DFT results

When Ba2MnAlN3 (P-1, no. 2) is calculated with r2SCAN, the theoretical minimum direct energy gap is 0.62 eV.
Experimentally, LiGaTe2 (I-42d) has a band gap of 2.41 eV. Experimentally, LiGaTe2 (chalcopyrite, I-42d) has a band gap of 2.41 eV (single crystal, 298 K). We ran r2SCAN on LiGaTe2 (P41212) and found that its theoretical minimum direct energy gap is 2.01 eV and its theoretical band gap including spin-orbit coupling is 1.47 eV.
We ran r2SCAN on Ba2(AsO4)F (I-42d) and found that its theoretical minimum direct energy gap is 4.80 eV.
We ran HSE06 on Cs2TlInS4 (C2, no. 5) and found that its theoretical minimum direct energy gap is 3.03 eV, its ρ_calc is 3.96 g cm⁻³ and its E_compound − E_competing phases is 49 meV atom⁻¹.